{"formula": "BiIn2SbS6", "sg": "Pmn2_1", "xc": "PBEsol", "cell length a [Å]": 3.871, "unit cell dimension b [Å]": 9.290, "lattice parameter c [Å]": 13.04, "crystal density [g cm⁻³]": 5.333, "nearest-neighbor distance averaged over all atoms [Å]": 2.582}
{"formula": "SnCuLa3Se7", "sg": "P6_3", "xc": "HSE06", "cell length a [Å]": 10.77, "lattice parameter c [Å]": 6.326, "crystal density [g cm⁻³]": 6.018, "nearest-neighbor distance averaged over all atoms [Å]": 2.589, "experiment": "a = 10.721, c = 6.277 Å (hexagonal), density = 6.1208 g/cm³ (hexagonal, calculated from X-ray cell)"}
{"formula": "hexagonal antiperovskite Ba3NSb", "sg": "P63/mmc", "xc": "HSE06", "cell length a [Å]": 7.595, "lattice parameter c [Å]": 6.663, "crystal density [g cm⁻³]": 5.465, "nearest-neighbor distance averaged over all atoms [Å]": 2.893, "experiment": "a = 7.534, c = 6.643 Å (2H, BaNiO3 type)"}
{"formula": "Sn4Ni3", "sg": "C2/m", "xc": "r2SCAN", "cell length a [Å]": 12.18, "unit cell dimension b [Å]": 4.058, "lattice parameter c [Å]": 5.202, "crystal density [g cm⁻³]": 8.707, "nearest-neighbor distance averaged over all atoms [Å]": 2.584, "conventional-cell β [°]": 105.1, "experiment": "a = 12.214, b = 4.06, c = 5.219 Å (diffraction, on the paper's own axes), density = 8.64 g/cm³"}
{"formula": "PbIn2CaBr6", "sg": "R3", "case": "-3% strain applied along the [0001] axis", "xc": "r2SCAN", "cell length a [Å]": 8.101, "lattice parameter c [Å]": 19.26, "crystal density [g cm⁻³]": 4.353, "nearest-neighbor distance averaged over all atoms [Å]": 2.987, "shortest Pb nearest-neighbour distance [Å]": 3.017, "longest Pb–neighbour distance in the first coordination sphere [Å]": 3.028}
{"formula": "Mo2RhCo", "sg": "Pmmm", "case": "+2.4% uniaxial strain along [001]", "xc": "r2SCAN", "cell length a [Å]": 2.683, "unit cell dimension b [Å]": 3.752, "lattice parameter c [Å]": 5.484, "crystal density [g cm⁻³]": 10.64, "nearest-neighbor distance averaged over all atoms [Å]": 2.627, "shortest Co nearest-neighbour distance [Å]": 2.645}
{"formula": "Al2InP2As", "sg": "I-4m2", "case": "-3.6% strain applied along the [110] axis", "xc": "r2SCAN", "cell length a [Å]": 3.967, "lattice parameter c [Å]": 17.28, "crystal density [g cm⁻³]": 3.737, "nearest-neighbor distance averaged over all atoms [Å]": 2.416, "shortest Al nearest-neighbour distance [Å]": 2.379, "longest Al–neighbour distance in the first coordination sphere [Å]": 2.448}
{"formula": "V2TiZrN4", "sg": "Pmmm", "xc": "r2SCAN", "cell length a [Å]": 3.032, "unit cell dimension b [Å]": 4.298, "lattice parameter c [Å]": 6.038, "crystal density [g cm⁻³]": 6.269, "nearest-neighbor distance averaged over all atoms [Å]": 2.081}